First-principles data

Q: What does r²SCAN give for Sb on the Pt site in PtCuAsS2 [#36] (sublattice concentration 1/6)?
A: The mean density of states in a window of roughly ±0.4 eV centred on EF is 0.211 states/eV per atom.

Task: estimate the PBEsol result for P on the S site (5-fold site) in covellite CuS (sublattice concentration 1/18).
Answer: mean density of states in a window of roughly ±0.4 eV centred on EF 0.336 states/eV per atom

Q: What does PBE give for ordered CrMo0.25W0.75N2 [#164] (remark: doubtful)?
A: The mean density of states in a window of roughly ±0.4 eV centred on EF is 0.675 states/eV per atom.

Q: What does rSCAN give for a neutral Ti vacancy in Ti3Co3GeSi2 [P31m] (27-atom cell)?
A: The mean density of states in a window of roughly ±0.4 eV centred on EF is 0.652 states/eV per atom.

Task: estimate the LDA result for Ni on the Co site in Fe-Co compound Fe7Co [#229] (sublattice concentration 1/4).
Answer: mean density of states in a window of roughly ±0.4 eV centred on EF 1.128 states/eV per atom, spin polarization near the Fermi level 7.42 %, total spin moment ms of the cell 64.15 μB and max. atomic spin moment ms 2.168 μB

Q: What does r²SCAN give for Ag on the Mg site (10-fold site) in magnesium aluminum antimonide Mg4AlSb [#166] (sublattice concentration 1/16)?
A: The mean density of states in a window of roughly ±0.4 eV centred on EF is 0.181 states/eV per atom.

Task: estimate the SCAN result for Y2PS [#123] (remark: doubtful).
Answer: mean density of states in a window of roughly ±0.4 eV centred on EF 0.294 states/eV per atom

Task: estimate the PBEsol result for the zirconium carbide ZrC [#71].
Answer: mean density of states in a window of roughly ±0.4 eV centred on EF 0.164 states/eV per atom, Drude plasma energy ħω_p averaged over directions 3.181 eV and ρ0λ averaged over transport directions 30.78 10⁻¹⁶ Ω m²

Task: estimate the WC result for the barium iron tantalum oxide Ba2FeTaO6 [#123].
Answer: mean density of states in a window of roughly ±0.4 eV centred on EF 0.194 states/eV per atom, spin polarization near the Fermi level -43.80 % and max. atomic spin moment ms 3.334 μB

Q: What does PBE give for Sb on the Ge site in GeSi3C3Sn [#156] (sublattice concentration 1/4)?
A: The mean density of states in a window of roughly ±0.4 eV centred on EF is 0.195 states/eV per atom.

Task: estimate the LDA result for the neutral N self-interstitial in hafnium zirconium nitride HfZr2N3 [#10] (24-site supercell).
Answer: mean density of states in a window of roughly ±0.4 eV centred on EF 0.268 states/eV per atom

Q: What does BLYP give for VWN2 [Imm2]?
A: The mean density of states in a window of roughly ±0.4 eV centred on EF is 0.511 states/eV per atom.

Task: estimate the rev-vdW-DF2 result for a neutral Sn monovacancy (next to 6 S) in ordered SnS1.5Te0.5 [#156] (24-site supercell) (remark: doubtful: the cell, or its vacuum, may be too small for this result).
Answer: mean density of states in a window of roughly ±0.4 eV centred on EF 0.318 states/eV per atom

Q: What does PBEsol give for ZnSiAsBi [#160]?
A: The mean density of states in a window of roughly ±0.4 eV centred on EF is 0.080 states/eV per atom.

Q: What does PBE give for the Fe-Co-Pt compound Fe4Co3Pt [#123]?
A: The mean density of states in a window of roughly ±0.4 eV centred on EF is 0.900 states/eV per atom, the spin polarization near the Fermi level is -65.34 % and the max. atomic spin moment ms is 2.833 μB.

Q: What does PBEsol give for the Cu-Zn-Bi compound Cu6ZnBi [#187]?
A: The mean density of states in a window of roughly ±0.4 eV centred on EF is 0.301 states/eV per atom.

Q: What does PBE give for a neutral W vacancy (site 3 of 3) in HfW5N6 [P-31m] (36-atom cell)?
A: The mean density of states in a window of roughly ±0.4 eV centred on EF is 0.359 states/eV per atom.

Q: What does PW91 give for Ca substituting for Sr in SrAg2Ga [R-3m] (25% Ca)?
A: The mean density of states in a window of roughly ±0.4 eV centred on EF is 0.478 states/eV per atom.

Task: estimate the PBEsol result for Gd2ThFe9 [R3m].
Answer: mean density of states in a window of roughly ±0.4 eV centred on EF 1.187 states/eV per atom, spin polarization near the Fermi level -25.20 %, max. atomic spin moment ms 6.807 μB and mixing energy relative to ThFe3 and GdFe3 in the R-3m structure -5.604 meV per atom

Q: What does LDA give for Sb on the Si site (next to 1 Si and 3 Sn) in ordered Sn0.125Ge0.625Si0.25 [#160] (x_Sb = 25%)?
A: The mean density of states in a window of roughly ±0.4 eV centred on EF is 0.201 states/eV per atom.

Q: What does r²SCAN give for Ga on the Si site in lanthanum platinum silicide LaPt3Si [#25] (sublattice concentration 1/6)?
A: The mean density of states in a window of roughly ±0.4 eV centred on EF is 0.461 states/eV per atom.

Q: What does r²SCAN give for Hf on the Ti site (next to 6 Ta and 8 W) in Ti-Ta-W compound TiTaW2 [#164] (x_Hf = 16.7%)?
A: The mean density of states in a window of roughly ±0.4 eV centred on EF is 0.950 states/eV per atom.

Task: estimate the r²SCAN result for the neutral C interstitial in Au-Tl compound AuTl2 [#140] (24-site supercell).
Answer: mean density of states in a window of roughly ±0.4 eV centred on EF 0.394 states/eV per atom

Task: estimate the PBE+D3(BJ) result for TaWS4 [P-3m1].
Answer: mean density of states in a window of roughly ±0.4 eV centred on EF 0.319 states/eV per atom

Task: estimate the PBE result for Ru on the Co site in CsCl-type CoFe (x_Ru = 25%).
Answer: mean density of states in a window of roughly ±0.4 eV centred on EF 0.760 states/eV per atom, spin polarization near the Fermi level -34.46 %, total spin moment ms of the cell 17.6 μB and max. atomic spin moment ms 2.841 μB

Q: What does r²SCAN give for Ni?
A: The mean density of states in a window of roughly ±0.4 eV centred on EF is 1.160 states/eV per atom, the spin polarization near the Fermi level is -74.50 % and the max. atomic spin moment ms is 0.756 μB.
In experiments on it, the ordered moment is 0.62 μB (for Ni, neutron scattering).

Q: What does r²SCAN give for neutral Te on the In site in ordered In0.5Ga0.5Te [#166] (28-site supercell)?
A: The mean density of states in a window of roughly ±0.4 eV centred on EF is 0.406 states/eV per atom.

Q: What does MS2 give for SnGe [F-43m]?
A: The mean density of states in a window of roughly ±0.4 eV centred on EF is 0.044 states/eV per atom.

Q: What does PBE+D3(BJ) give for vanadium on the Nb site in niobium tungsten sulfide NbWS4 [#187] (sublattice concentration 1/4)?
A: The mean density of states in a window of roughly ±0.4 eV centred on EF is 0.343 states/eV per atom, the spin polarization near the Fermi level is -8.29 % and the max. atomic spin moment ms is 0.628 μB.

Task: estimate the PBEsol result for Ta2SiC [#123].
Answer: mean density of states in a window of roughly ±0.4 eV centred on EF 0.462 states/eV per atom

Q: What does PBEsol give for Ir on the Rh site in Li-Rh-Ga compound Li2RhGa [#216] (sublattice concentration 1/8)?
A: The mean density of states in a window of roughly ±0.4 eV centred on EF is 0.325 states/eV per atom.

Task: estimate the PBEsol result for GaAl5N3As3 [#156].
Answer: mean density of states in a window of roughly ±0.4 eV centred on EF 0.112 states/eV per atom